Computed values

Al3CuIr in P3m1, No. 156 / GGA-PBE / atomic volume 15.7 Å³/atom
Cd3Ni3Te4 in Pm, No. 6, -1.6% biaxial strain in the (010) plane / PET-OMat-S (machine-learned potential) / atomic volume 23.4 Å³/atom
CaCO3 in Pnma, No. 62, +0.8% biaxial strain in the (001) plane / GGA-PBEsol / atomic volume 12.3 Å³/atom; vs experiment: unstrained CaCO3 (Pnma): volume = 11.36 Å³/atom (diffraction)
GeSc2TeS3 in Imm2, +3.6% biaxial strain in the (001) plane / PET-OMat-S (machine-learned potential) / atomic volume 24.5 Å³/atom
ZnPb2SeTe2 in P3m1, No. 156, at 6 GPa / r²SCAN / atomic volume 26.4 Å³/atom
Ge3Si5 in Cm, No. 8 / Tersoff (force field) / atomic volume 22.1 Å³/atom
Nb2Ta2C2TeS in Pmm2, No. 25 / PET-MAD-S 1.6 (machine-learned potential) / atomic volume 14.9 Å³/atom
8H-SiC in P63mc, -0.5% uniaxial strain along [1-100] / Vashishta (force field) / atomic volume 10.3 Å³/atom; vs experiment: unstrained SiC (8-layer polytype, P63mc): volume = 10.34 Å³/atom (diffraction)
ZnHgO2 in P3m1, No. 156 / r²SCAN / atomic volume 14.3 Å³/atom
AlGaMg3O6 in R3m, No. 160, +1% uniaxial strain along [0001] / MACE-MPA-0 (machine-learned potential) / atomic volume 11.3 Å³/atom
Zr3PbSr2O9 in P4/mmm, No. 123, at 4 GPa / PET-OMat-S (machine-learned potential) / atomic volume 14.2 Å³/atom
Sn2CGe in P3m1 / GGA-PBEsol / atomic volume 21.7 Å³/atom
Mn2FeTe3 in R-3c, at 2 GPa / GGA-PBEsol / atomic volume 17.9 Å³/atom
SiSn in P63mc, +1% biaxial strain in the (0001) plane / GGA-PBE / atomic volume 28.3 Å³/atom
Ga4P3Sb in Cm, No. 8 / GFN1-xTB (tight binding) / atomic volume 23.9 Å³/atom
GaCo5Y3Eu2 in Cmcm, No. 63 / PBE+U / atomic volume 20.8 Å³/atom